Benchmark for Co(CH4N2S)2(SCN)2 (P-1)

Volume. Calculations give 11.75 Å³/atom with r2SCAN+rVV10. In the lab it is 12.28 Å³/atom (293 K, diffraction).